[DFT (PBEsol)] tetragonal OsMg3Sm2 in P4/mmm: theoretical density = 6.49 g/cm^3, D(E_F) = 0.49 per eV per atom
[r2SCAN meta-GGA] KMn4Sb3 in P4/mmm: calculated band gap = 0.52 eV
[r2SCAN+D4] orthorhombic HgBr2 (mercury dibromide) in Cmc2_1: volume = 32.8 Å³ per atom [experiment: volume = 32.73 Å³/atom (diffraction)]
[r2SCAN+rVV10] hexagonal AuRbTe in P6_3/mmc: theoretical density = 6.89 g/cm^3, energy relative to competing phases = 5 meV per atom, cohesive energy E_c = 3.10 eV per atom, D(E_F) = 0.02 per eV per atom
[r2SCAN meta-GGA] NaBi(CO3)2 in I222: volume = 17.3 Å³ per atom
[r2SCAN meta-GGA] quartz-type germanium oxide: volume = 13.6 Å³ per atom [experiment: volume = 13.54 Å³/atom (298 K, diffraction)]
[r2SCAN+U] LiMn5O6 in C2/m: net magnetic moment μ = 0.00 μB per atom
[r2SCAN+U] rhombohedral TcNiO3 in R32: volume = 10.5 Å³ per atom
[r2SCAN meta-GGA] cubic SnGd3B in Pm-3m: E_f = -0.49 eV per atom
[r2SCAN meta-GGA] orthorhombic CrAsO4 (chromic arsenate) in Cmcm: highest magnetic moment on any atom = 2.38 μB, magnetisation μ_0M = 0.00 T, energy by which FM order is favored over the best competing order = -12 meV per magnetic atom
[r2SCAN meta-GGA] orthorhombic CdCu2S2 in C222: net magnetic moment μ = 0.00 μB per atom
[r2SCAN meta-GGA] monoclinic Sc2S3O11 in Cc: volume = 14.2 Å³ per atom
[r2SCAN meta-GGA] AgCuFe2Te4 in I-42m: net magnetic moment μ = 0.00 μB per atom
[r2SCAN meta-GGA] orthorhombic BaUO3 (barium uranate(IV)) in Imma: E_f = -3.41 eV per atom [experiment: BaUO3 (phase not stated): formation enthalpy = -1690 kJ/mol, or -3.5031 eV/atom (298.15 K)]
[r2SCAN+rVV10] Li2NiOsO6 in R3: volume = 9.3 Å³ per atom
[r2SCAN meta-GGA] rhombohedral ScCuO3 in R3c: net magnetic moment μ = 0.00 μB per atom